First-principles data

Task: estimate the HSE06 result for Ag4In4Se5S3 (P1) (+1% biaxial strain in the (001) plane).
Answer: calculated band gap 1.32 eV

Q: What does PBEsol give for tetragonal V4Pt3Co (P4/mmm, no. 123) (at the lattice parameters of V4Ru3Co)?
A: The magnetic moment is 0.07 μ_B/atom.

Task: estimate the r2SCAN result for orthorhombic Co6Mg3Al2Si (Immm, no. 71) (at 4.5 GPa).
Answer: cell volume per atom 11.5 Å^3/atom

Q: What does evGW@r2SCAN give for tetragonal Li3SbO4 (I4/mmm, no. 139)?
A: The calculated band gap is 4.88 eV.

Task: estimate the MEAM (force field) result for tetragonal CrNi7 (P4/mmm, no. 123).
Answer: B0 186 GPa

Q: What does SOGGA give for Ta3Ti3In2 (I4mm)?
A: The cell volume per atom is 17.8 Å^3/atom.

Q: What does HSE06 give for monoclinic BaSrLaBiO6 (Cm, no. 8)?
A: The ⟨d⟩ from the Bi site to its 6 NNs is 2.101 Å.

Task: estimate the r2SCAN+rVV10 result for Cu3Au-type PdCu3 (uniaxially strained by -1.5% along [110]) (remark: doubtful: the k-mesh, or the interpolation on it, may be too coarse).
Answer: near-Fermi-level density of states (DOS, window half-width ≈ 0.2 eV) 0.355 states/eV per atom and mean Fermi velocity ⟨vF⟩ 7.327 10⁵ m/s

Task: estimate the PBEsol result for Sc3AsS3 (Cm).
Answer: median of the optical transition energies 4.315 eV

Q: What does MACE-MPA-0+D3(BJ) (machine-learned potential) give for monoclinic HfSn2S6 (C2/m, no. 12)?
A: The B0 is 46 GPa.

Q: What does GAM give for tetragonal Cs2MnF2Br4 (I4/mmm, no. 139)?
A: The largest on-site spin moment is 3.239 μB.

Task: estimate the PBEsol result for rhombohedral Mg4ZnS5 (R3m, no. 160) (uniaxially strained by +0.75% along [11-20]).
Answer: cell volume per atom 21.9 Å^3/atom

Q: What does r2SCAN+rVV10 give for cubic Cr6InSi (Pm-3, no. 200)?
A: The near-Fermi-level density of states (DOS, window half-width ≈ 0.2 eV) is 0.608 states/eV per atom.

Q: What does HSE06 give for monoclinic CdAl4SbAs3Se (Pm, no. 6) (biaxially strained by +2.25% in the (100) plane, cell otherwise fixed)?
A: The nearest-neighbor distance averaged over all atoms is 2.519 Å, the minimum first-shell distance around Cd is 2.652 Å and the distance from Cd to its farthest first-shell neighbor is 2.798 Å.

Task: estimate the PET-OMAD-S (machine-learned potential) result for Ruddlesden-Popper Ba2SnO4 (I4/mmm, no. 139).
Answer: cell volume per atom 16.3 Å^3/atom
In the lab, it shows a volume of 16.17 Å³/atom (diffraction).

Q: What does SG4 give for monoclinic C2H3AgClN (P21/m, no. 11)?
A: The directionally averaged hole effective mass (harmonic mean) is 2.626 mₑ.

Task: estimate the PET-MAD-S 1.6 (machine-learned potential) result for hexagonal Ti6Ge2Pt (P-62m, no. 189).
Answer: B0 130 GPa

Task: estimate the LDA result for Sn3Pt2Te10 (P-3m1).
Answer: near-Fermi-level density of states (DOS, window half-width ≈ 0.4 eV) 0.432 states/eV per atom

Task: estimate the PBEsol result for rhombohedral Ag2MnSeO6 (R3, no. 146) (120° spiral spin structure).
Answer: nearest-neighbor distance averaged over all atoms 1.940 Å

Task: estimate the MACE-MPA-0 (machine-learned potential) result for Cd7S5SeTe (R3m).
Answer: elastic modulus C44 26.31 GPa, VRH Poisson's ratio 0.326, polycrystalline P-wave velocity 3.914 km/s, polycrystalline transverse sound velocity 1.990 km/s and Debye temperature from elastic constants 235.9 K

Task: estimate the SCAN result for triclinic K2Sb2TeSe3 (P1, no. 1) (at the lattice parameters of Rb2Sb2TeSe3).
Answer: directionally averaged hole effective mass (harmonic mean) 2.454 mₑ

Q: What does LDA give for tetragonal MnRh2Al (P4/mmm, no. 123)?
A: The magnetic moment is 1.01 μ_B/atom.

Q: What does MVS give for orthorhombic Ni5Al6 (Immm, no. 71) (+2% (001) biaxial strain)?
A: The calculated band gap is 0.00 eV.

Q: What does PBEsol give for cubic K3SbBr6 (Fm-3m, no. 225)?
A: The formation enthalpy is -1.36 eV/atom.

Q: What does PBEsol give for tetragonal CaTiIrAl (P-42m, no. 111) (remark: doubtful)?
A: The near-Fermi-level density of states (DOS, window half-width ≈ 0.4 eV) is 0.436 states/eV per atom.

Q: What does HSE06 give for tetragonal Ti3Pd5 (P4/mmm, no. 123)?
A: The calculated band gap is 0.00 eV.

Task: estimate the PET-OMAD-S (machine-learned potential) result for orthorhombic W2Si3Ge (Amm2, no. 38).
Answer: cell volume per atom 13.9 Å^3/atom

Task: estimate the MS0 result for monoclinic C2H6Hg (P21/c, no. 14) (at 1 GPa) (remark: doubtful).
Answer: directionally averaged hole effective mass (harmonic mean) 2.846 mₑ

Q: What does LDA give for hexagonal CePd2Zn3 (P6/mmm, no. 191) (at the lattice parameters of CeFe2Zn3)?
A: The magnetic moment is 0.00 μ_B/atom.

Task: estimate the BEEF-vdW result for cubic ZnCu7 (Fm-3m, no. 225).
Answer: formation enthalpy -0.03 eV/atom

Task: estimate the r2SCAN result for tetragonal PdAgSn4 (P4/mmm, no. 123).
Answer: cell volume per atom 24.1 Å^3/atom

Q: What does DSH give for monoclinic SnZrBr6 (C2/m, no. 12)?
A: The calculated band gap is 3.27 eV.